{"compound": "neon", "space_group": "#225", "measured": "Ne (Fm-3m): band gap 21.58 eV (at an unstated temperature, by optical transmission, on a film)", "method": "HSE03", "calculated min. direct gap [eV]": 14.38}
{"compound": "K3SeO4F", "space_group": "I4/mcm", "method": "PBE0@PBE", "calculated min. direct gap [eV]": 7.071}
{"compound": "Ga4AlAsN6", "space_group": "R3", "method": "HSE06", "calculated min. direct gap [eV]": 2.464, "harmonic mean of the directional hole effective masses [m_0]": 1.383}
{"compound": "Cs₃Tl₂GaO₆", "space_group": "#12", "system": "+1.5% (010) biaxial strain", "method": "revPBE0", "calculated min. direct gap [eV]": 3.206}
{"compound": "zircon-type lanthanum orthovanadate", "system": "+2.25% biaxial (001) strain at constant perpendicular cell length", "method": "HSE06", "calculated min. direct gap [eV]": 4.670, "E_strained − E_unstrained [meV/atom]": 9.035, "half-trace of the in-plane stress tensor (compression negative) [GPa]": 4.239}
{"compound": "AlAsS4", "space_group": "I-4", "method": "SCAN+rVV10", "calculated min. direct gap [eV]": 2.142}
{"compound": "Be₂F₃I", "space_group": "#8", "method": "GLLB-SC", "calculated min. direct gap [eV]": 8.813}
{"compound": "CsNaTlBi", "space_group": "#160", "method": "HSEsol", "calculated min. direct gap [eV]": 1.083, "harmonic mean of the directional hole effective masses [m_0]": 0.420}